Calculated properties

compound & symmetry & system & theory & remark & result & experiment \\
\hline
B2 AlCo & Pm-3m & - & r²SCAN & - & longitudinal speed of sound in a polycrystal 7.787 km/s; transverse speed of sound in a polycrystal 4.687 km/s; elastic Debye temperature 688.6 K & Debye temperature = 630 K (calorimetric, adiabatic low-temperature calorimetry) \\
skippenite (Bi$_2$Se$_2$Te) & #166 & 2D sheet, N = 3 layers & r2SCAN+D4 & - & electron affinity 4.74 eV & - \\
Cs5Sr2Sb3 & I4/mmm & - & PBEsol & - & volume 46.8 Å³/atom & - \\
Cu & - & (111) film, about 10 Å thick, with Pd for the outermost Cu & PBE & - & density of states within about 0.2 eV of the Fermi level 0.398 states/eV per atom & - \\
LiSi2N3 & Cmc21 & (110) surface, 9.1 Å film & PBE+D3 & - & ionization energy 5.49 eV & - \\
BiSb3Se3Te3 & Cm & sheet, 1 layer & PBE+D3(BJ) & - & cleavage energy 0.41 J/m2 & - \\
ordered CuGa$_{0.5}$Al$_{0.5}$O$_2$ & #12 & point defect $\mathrm{Vac_{Al}}$[0], +2.4% biaxial strain in the (10$\bar{1}$0) plane, 32-atom supercell & r2SCAN0 & - & theoretical widest gap near the Fermi level 0.899 eV; theoretical gap between filled and empty levels 0.000 eV; net spin moment of the cell 3 μB; largest spin moment on one atom 0.344 μB & undoped CuGa0.5Al0.5O2 (alloy, R-3m): band gap = 2.84 eV (optical absorption) \\
In2AlPAs2 & P3m1 & (11-20) surface, 4.2 Å film & PBE & - & electron affinity 3.59 eV & - \\
Ti$_4$Ru$_2$C$_3$N$_3$ & #6 & - & PBEsol & - & volume 9.7 Å³/atom & - \\
aluminum antimonide(1 1 0) slab & - & 6.6 Å slab & PBEsol+D3 & - & work function 4.80 eV & work function = 4.86 eV (single crystal, (110) face, 300 K) \\
LaSe & - & (110) film, about 8 Å thick, with Pb for the outermost La & LDA & - & density of states within about 0.2 eV of the Fermi level 0.535 states/eV per atom & - \\
LiPS$_3$ & #12 & - & PBE0@PBE & - & theoretical band gap 3.57 eV & - \\
Cd2AsCl & P3m1 & (11-20) surface, 9.0 Å film & LDA & doubtful: it includes the strain energy of another functional's geometry & surface energy 0.17 J/m2 & - \\
zinc thiogallate(1 0 1) slab & #121 & 18.6 Å slab & MACE-MPA-0 (machine-learned potential) & - & surface energy 0.45 J/m2 & - \\
Ga$_2$GeTe & #160 & - & PBE & doubtful: it includes the strain energy of another functional's geometry & formation energy -0.13 eV/atom & - \\
B$_2$PN & #115 & point defect $\mathrm{O_{N}}$, substitution level 1/8 & PBE+D3(BJ) & - & theoretical gap between filled and empty levels 0.000 eV & - \\
ZrCuSiAs & #129 & - & LDA & doubtful: it includes the strain energy of another functional's geometry & formation energy -0.68 eV/atom & - \\
MgZn$_2$O$_3$ & #164 & point defect $\mathrm{Vac_{Zn}}$[0], +3% biaxial strain in the (0001) plane (cubic {111}), 24-atom supercell, referenced to the pure elements & PBE & doubtful: it includes the strain energy of another functional's geometry & formation energy 4.39 eV & - \\
O3-potassium chromium disulfide(11$\bar{2}$0) slab & - & 7.2 Å slab & LDA & - & electron affinity 3.31 eV & - \\
wurtzite cadmium telluride(10$\bar{1}$0) slab & #186 & 4.0 Å slab & PW91 & - & theoretical band gap 1.88 eV & CdTe (P63mc): band gap = 1.47 eV (film, UV-Vis absorption) \\
SnSi$_2$S$_2$O$_4$ & #1 & - & PBE+D3 & - & formation energy -1.82 eV/atom & - \\
Ni$_4$As$_3$Bi(1 0 0) slab & #44 & 9.2 Å slab & PBEsol & - & surface energy 0.98 J/m2 & - \\
pilsenite (Bi$_4$Te$_3$) & - & point defect $\mathrm{P_{Te}}$ (6-fold site), 16.7% P doping & LDA (VWN) & - & theoretical gap between filled and empty levels 0.000 eV & - \\
zirconium diarsenide(0 1 0) slab & #62 & 7.3 Å slab & LDA & - & mean distance to the nearest neighbour 2.628 Å; distance between the film's outermost nuclei 5.983 Å; shortest distance between two atoms 2.532 Å & - \\